First-principles data

| compound | symmetry | method | volume [Å³/atom] | experiment |
|---|---|---|---|---|
| 2H-MoSe₂ | - | vdW-DF2 | 23.5 | - |
| SrIn2O4 | Pnma | AM05 | 13.3 | volume = 13.10 Å³/atom (diffraction) |